Computed values

According to r2SCAN meta-GGA, rhombohedral SnCd3SeTe3 in R3m, no. 160 (remark: without LO-TO splitting) has a highest-frequency Γ mode without LO–TO splitting of 167 cm⁻¹. According to DFT-LDA, cubic LaNiBi in F-43m, no. 216 (applied [001]–[110] shear of +1.2%) (remark: without LO-TO splitting) has a highest-frequency Γ mode without LO–TO splitting of 150 cm⁻¹. At the GGA-PBEsol level, tetragonal MnNbPt2 in P4/mmm, no. 123 (remark: without LO-TO splitting) shows a highest-frequency Γ mode without LO–TO splitting of 204 cm⁻¹. At the PET-OMAD-S (machine-learned potential) level, orthorhombic SrCaMgAsP in Cmc21, no. 36 (remark: without LO-TO splitting) shows a highest-frequency Γ mode without LO–TO splitting of 308 cm⁻¹. According to GGA-PBEsol, rhombohedral SrBi2Sc2O7 in R32, no. 155 (remark: without LO-TO splitting) has a highest-frequency Γ mode without LO–TO splitting of 775 cm⁻¹. According to GGA-PBEsol, rhombohedral TiHf2Nb3C3 in R3, no. 146 (remark: without LO-TO splitting) has a highest-frequency Γ mode without LO–TO splitting of 626 cm⁻¹. According to PET-OMat-S (machine-learned potential), monoclinic chromium diarsenide in C2/m, no. 12 (remark: without LO-TO splitting) has a highest-frequency Γ mode without LO–TO splitting of 332 cm⁻¹. According to DFT-LDA, tetragonal lead dioxide in I41/amd, no. 141 (-3% biaxial strain parallel to (100)) (remark: without LO-TO splitting) has a highest-frequency Γ mode without LO–TO splitting of 738 cm⁻¹. When unstrained PbO2 (P42/mnm) is measured, the highest zone-centre phonon is 653 cm⁻¹ (Raman). According to HISS, orthorhombic Si4GeSn3 in Pmm2, no. 25 (remark: without LO-TO splitting) has a highest-frequency Γ mode without LO–TO splitting of 459 cm⁻¹. According to r2SCAN meta-GGA, ZnSnSb2 in I-42d (remark: without LO-TO splitting) has a highest-frequency Γ mode without LO–TO splitting of 200 cm⁻¹. At the GGA-PBEsol level, rhombohedral Ge4SSeTe2 in R3m, no. 160 (remark: without LO-TO splitting) shows a highest-frequency Γ mode without LO–TO splitting of 306 cm⁻¹. According to r2SCAN meta-GGA, trigonal YAlPAs in P3m1, no. 156 (remark: without LO-TO splitting) has a highest-frequency Γ mode without LO–TO splitting of 430 cm⁻¹. At the HSEsol level, tetragonal Sr2NbO4 in I4/mmm, no. 139 (-1% uniaxial strain parallel to [110]) (remark: without LO-TO splitting) shows a highest-frequency Γ mode without LO–TO splitting of 650 cm⁻¹. According to GGA-PBEsol, monoclinic CaAg2P in Cm, no. 8 (remark: without LO-TO splitting) has a highest-frequency Γ mode without LO–TO splitting of 351 cm⁻¹. At the PET-OMat-S (machine-learned potential) level, wurtzite magnesium selenide (-3% biaxial strain parallel to (10-10)) (remark: without LO-TO splitting) shows a highest-frequency Γ mode without LO–TO splitting of 292 cm⁻¹. At the GGA-PBEsol level, trigonal ZrTiNbN3 in P312, no. 149 (remark: without LO-TO splitting) shows a highest-frequency Γ mode without LO–TO splitting of 552 cm⁻¹.